Computed values

VHfTaS6 (R3); rev-vdW-DF2; V/N 19.6 A^3/atom
Nb2ScO6 (P21); MACE-MPA-0 (machine-learned potential); lowest q = 0 optical phonon frequency ν_opt (minus sign if imaginary) 10.31 cm⁻¹
Pd9Ni2Au (P4/mmm), at 3 GPa; DFT-PBEsol; magnetic moment 0.27 Bohr magnetons per atom
IrKTe2 (R-3m); MACE-MPA-0 (machine-learned potential); formation energy per atom -0.51 eV per atom
ordered Hf0.75Ti0.25S2, freestanding sheet, -1.5% biaxial strain in its plane; DFT-PBEsol; calculated smallest valence-to-conduction band gap at the same k-point 0.405 eV
ordered Ag2Si0.5Ge0.5S3 (P1), +2% uniaxial strain along [100], other dimensions held; DFT-HSE06; calculated bandgap 1.89 eV
NiSi (C2/m); DFT-PBEsol; K0 194 GPa [experiment: NiSi (Pnma): bulk modulus 165 GPa (powder, 300 K, synchrotron X-ray diffraction in a diamond anvil cell)]
Ga3AlPSb3 (R3m), +1% biaxial strain in the (0001) plane; MS-B86bl; electronic DOS in a window of about ±0.2 eV centered on the Fermi energy 0.037 states/eV per atom
AlYO2S (P4mm), -3.6% biaxial strain in the (001) plane; DFT-HSE06; unit-cell parameter a 3.511 Å; c 5.601 Å; density 4.326 g/cm3; avg. NN distance rNN 2.012 Å; shortest Al nearest-neighbour distance 1.844 Å; longest center-to-vertex distance in the Al coordination polyhedron 1.844 Å
AlNaSe2 (I-42d), -0.8% uniaxial strain along [110]; optB86b-vdW; calculated smallest valence-to-conduction band gap at the same k-point 2.693 eV
Ni3CuBa2P8 (P-4m2), -3.6% uniaxial strain along [110]; DFT-r2SCAN; mean lateral strain ε_lat 1.201 %
AlW5Ti6 (Immm), +3% uniaxial strain along [100], other dimensions held; DFT-PBEsol; electronic DOS in a window of about ±0.4 eV centered on the Fermi energy 1.115 states/eV per atom; energy relative to the unstrained structure 10.02 meV atom⁻¹; tension-positive uniaxial stress 7.526 GPa